Computed values

crystal & symmetry & system & theory & theoretical band gap E_g [eV] & experimental value \\
\hline
NaIO3 & Pnma & (100) surface, 9.6 Å film & HSE06 & 5.09 & - \\
Na₃Ba₃PBi₂(101̄0) surface & No. 189 & slab thickness = 7.2 Å & GW (G0W0@r2SCAN) & 1.00 & - \\
W₃Ir intermetallic & No. 223 & - & HSE06 & 0.00 & W3Ir (phase not stated): band gap = 0 eV (a metal, no gap) \\
titanium cobalt nickel germanide Ti₂Co₃NiGe₄ & No. 21 & - & HSE06 & 0.00 & - \\
K2Ag2ZrTe4 & C222 & - & RS-DDH & 2.21 & - \\
Rh2Ga5 & C2/c & (001) surface, 7.1 Å film & HSE06 & 0.00 & - \\
Cd₃O₂S(010) surface & No. 9 & slab thickness = 5.7 Å & PBEsol & 1.40 & - \\
antifluorite dimagnesium germanide(110) surface & No. 225 & slab thickness = 11.2 Å & HSE06 & 0.59 & bulk Mg2Ge (Fm-3m): band gap = 0.57 eV (optical indirect gap) \\